Computed values

[PBE+D3(BJ)] KF (Fm-3m, #225), uniaxially strained by -2% along [001] (remark: doubtful): hole effective mass mh* harmonically averaged over directions = 2.647 m0
[WC] ordered CdS0.25Se0.25Te0.5 (P3m1, #156), 30% unlike-species pairs, P3m1 ordering (remark: doubtful: it includes the strain energy of another functional's geometry): heat of formation = -0.44 eV/atom
[DFT (PBEsol)] corundum-type Ga2O3, uniaxially strained by +2.4% along [11-20] (remark: doubtful): hole effective mass mh* harmonically averaged over directions = 1.348 m0
[DFT-LDA] ordered InSb0.25P0.75 (P-43m, #215): D_calc = 5.225 g/cc, average nearest-neighbor distance ⟨dNN⟩ = 2.573 angstrom, unit-cell parameter a = 5.983 angstrom, average distance from the P site to its 4 nearest neighbors = 2.552 angstrom
[DFT (PBE)] ordered W0.5Mo0.5S2, isolated sheet, +0.75% in-plane uniaxial strain perpendicular to the shortest lattice vector: unit-cell parameter a = 3.184 angstrom, lattice parameter b = 5.569 angstrom, average nearest-neighbor distance ⟨dNN⟩ = 2.418 angstrom, height difference Δz between the highest and lowest atoms = 3.127 angstrom, shortest S–X distance (X in the first shell) = 2.416 angstrom, distance from S to its farthest first-shell neighbor = 2.430 angstrom
[DFT-LDA] HfSi2O6 (C222, #21), under an applied pressure of 2 GPa: computed Eg^dir = 5.019 eV
[MACE-MPA-0 (machine-learned potential)] CdBi4Te7 (P-3m1, #164) (remark: doubtful: it includes the strain energy of another functional's geometry): heat of formation = -0.29 eV/atom
[DFT (PBEsol)] defect chalcopyrite ZnIn2Se4, +1.5% (001) biaxial strain (remark: without LO-TO splitting): highest phonon wavenumber at q = 0 (without LO–TO splitting) = 210 cm-1
[DFT (PBE)] Cs2PtC2 (P-3m1): V/N = 30.2 Å³/atom [experiment: volume 28.71 Å³/atom (diffraction)]
[DFT (PBEsol)] ordered Hf0.25Zr0.75O2 (C222, #21): V/N = 14.2 Å³/atom
[HSE06 hybrid DFT] Zn2NI (P3m1): computed Eg^dir = 1.258 eV
[DFT-LDA] ZrWMnOs (I-4m2, #119): total magnetic moment per atom = 0.00 μB/atom